DFT results

HSE06 predicts that BeCdSe2 [Cm] (-2.25% biaxial strain in the (010) plane) has a theoretical energy gap of 2.7 eV.
LAK predicts that trigonal SnPbGe₂Te₆ [P312] (remark: doubtful: it includes the strain energy of another functional's geometry) has a heat of formation of -0.1 eV atom⁻¹.
SevenNet-0 (machine-learned potential) predicts that GaSnO2 [R-3m] has a lowest ω_opt(Γ) (< 0 if imaginary) of 43.53 1/cm.
SevenNet-l3i5+D3(BJ) (machine-learned potential) predicts that triclinic Sb₂SnSe₅ [P1] (biaxially strained by -2.4% in the (001) plane) (remark: without LO-TO splitting) has a highest phonon wavenumber at q = 0 (without LO–TO splitting) of 236 1/cm.
AM05 predicts that tetragonal Ni₂CuZn₄ [I4/mmm] has an electronic DOS in a window of about ±0.2 eV centered on the Fermi energy of 0.315 states/eV per atom.
r2SCAN+rVV10 predicts that trigonal Ta₂MoSe₄Te₂ [P3m1] (-2.4% [112̄0] uniaxial strain) has an average volume per atom of 24 Å3/atom.
r2SCAN gives cubic Rb₄Ta₃NbO₁₂ [Im3̄m] (remark: doubtful) a hole effective mass (harmonic mean over directions) of 1.453 m₀.
PBEsol gives HgMg3O4 [P-4m2] a theoretical energy gap of 0.8 eV.
PET-OMat-S (machine-learned potential) predicts that Ag3NbSeTe3 [R3m] has an average volume per atom of 27 Å3/atom.
PBEsol+SOC predicts that tetragonal MgTiRu₂ [P4/mmm] has an electronic DOS in a window of about ±0.2 eV centered on the Fermi energy of 0.971 states/eV per atom and an average Fermi velocity of 3.687 10⁵ m/s.
HSE06 predicts that orthorhombic Cd₃Mg₂Te₅ [Imm2] has a theoretical E_g (direct) of 2.071 eV. In the lab, Cd0.6Mg0.4Te (alloy, F-43m) shows a band gap of 2.35 eV (film, 5 K).
r2SCAN gives Sr3TiAl2O9 [P-3m1] (-0.5% biaxial strain in the (0001) plane) a strain perpendicular to the (0001) plane of 0.316 %.